Fe5Pt4Ni [Pmmm], +1.2% equibiaxial strain in (001) by EAM (force field) → cell volume per atom 13 Å3/atom
ZnMg5Se4Te2 [P3m1] by DFT (PBEsol) → cell volume per atom 28 Å3/atom
LaFCl2 [P6_3/mmc], +1.6% equibiaxial strain in (0001) by vdW-DF-C09 (remark: doubtful: it relaxed to a cell whose proportions differ from the given one's by over 8%) → cell volume per atom 23 Å3/atom
Pt3Mn4 [R3], at 15 GPa by hybrid DFT (HSE06) (remark: not the ground state; doubtful) → cell volume per atom 14 Å3/atom
Sc3IrRhSn [I4/mmm] by DFT (r2SCAN) → cell volume per atom 19 Å3/atom
W3ZrS7Te [P3m1], P = 2 GPa by rev-vdW-DF2 → cell volume per atom 19 Å3/atom
Ag10Te4SeS [C2], P = 1.5 GPa by PET-OMAD-S (machine-learned potential) → cell volume per atom 24 Å3/atom
C4H12Cl2CoN20 [P4nc], at 4 GPa by r2SCAN+rVV10 → cell volume per atom 9 Å3/atom; vs lab value: C4H12Cl2CoN20 (P4nc) at ambient pressure: volume = 10.23 Å³/atom (153 K, diffraction)